Computed values

Sn3GeSi2N8 [Pm], +0.75% biaxial strain in the (100) plane; r²SCAN; CBM effective mass: 0.26 m_0
RbO4Cl [F-43m]; GGA-PBE; V/N: 19.8 A^3/atom; vs expt.: volume = 18.65 Å³/atom (diffraction)
Ni5Fe2Mn [C222]; GGA-PBEsol; longest Mn–neighbour distance in the first coordination sphere: 2.545 Å
ScGaAlN3 [Cc]; GGA-PBEsol; mean bond length between the Sc site and its 4 nearest neighbours: 2.103 Å
SnPt2Se6, sheet, +2% biaxial strain in its plane; GGA-PBE; electron affinity χ: 4.41 eV
NbTaCN [P4/mmm]; GGA-PBE; Debye temperature Θ_D from the average sound velocity: 598.4 K
Cd3Fe7Ba2O14 [C2/m]; PBE+U; maximum local spin moment: 4.270 μB
NiTi2HfSi4 [Pm], -3% biaxial strain in the (010) plane; GGA-PBEsol; density of electronic states g(E) within roughly 0.2 eV on either side of the Fermi level: 0.507 states/eV per atom; strain energy: 20.35 meV/atom; average in-plane stress (tensile positive): -7.682 GPa
hcp Ni [P63/mmc]; DFT-LDA (remark: doubtful); avg. Fermi velocity v_F: 2.169 10⁵ m/s
NbWMoS6 [Cm]; GFN1-xTB (tight binding); density of electronic states g(E) within roughly 0.2 eV on either side of the Fermi level: 0.649 states/eV per atom
ZrHf3Si4 [Pm], +1.2% biaxial strain in the (001) plane; GGA-PBE; V/N: 17.6 A^3/atom
HInO2 [Pmn21]; r²SCAN; static dielectric constant κ: 10.3
TiO2 [P3121], on the lattice of SnO2; GLLB-SC; CBM effective mass: 1.95 m_0; vs expt.: unstrained TiO2 (anatase, I41/amd): electron mass = 1 m_e (single crystal)
hexagonal SnTi3; TPSS; V/N: 17.6 A^3/atom
oldhamite (CaS), at 0.5 GPa; GW (G0W0 from PBE); calculated energy band gap: 4.20 eV; vs expt.: CaS (Fm-3m) at ambient pressure: band gap = 4.4 eV (indirect)
CoF2 [P42/mnm], on the lattice of MnF2; r2SCANh; total magnetic moment per atom: 0.00 Bohr magnetons per atom
MoSi2-type AlAu2; GGA-PBE; density of electronic states g(E) within roughly 0.2 eV on either side of the Fermi level: 0.241 states/eV per atom; avg. Fermi velocity v_F: 11.37 10⁵ m/s
Al4Ga4As7Sb [Pm]; GGA-PBEsol; length of lattice vector a: 7.015 Å; length of lattice vector b: 4.056 Å; c-axis length: 13.42 Å; density: 4.562 g cm⁻³; avg. NN distance r_NN: 2.463 Å; β angle of the conventional unit cell: 100.1 deg
Cu2O [Pn-3m], +1.5% biaxial strain in the (001) plane, other dimensions held; PET-OMat-S (machine-learned potential) (remark: without LO-TO splitting); highest-frequency Γ mode without LO–TO splitting: 591 1/cm; vs expt.: unstrained Cu2O (cuprite, Pn-3m): highest zone-centre phonon = 605 cm⁻¹ (single crystal, infrared reflectance with Kramers-Kronig transformation)
GaCuO2 [R3m]; GGA-PBE; ΔH_f: -1.06 eV/atom
ZrPbO3 [P4mm]; GGA-PBEsol; calculated energy band gap: 2.13 eV
AlSb [P4/mmm], on the lattice of GaSb; r²SCAN; density of electronic states g(E) within roughly 0.2 eV on either side of the Fermi level: 0.461 states/eV per atom
AlTaO4 [P-4m2]; r²SCAN; direction-averaged hole mass m_h (harmonic mean): 1.020 m_0
alpha-Ta2C [P-3m1]; PW91; density of electronic states g(E) within roughly 0.2 eV on either side of the Fermi level: 0.239 states/eV per atom; avg. Fermi velocity v_F: 4.392 10⁵ m/s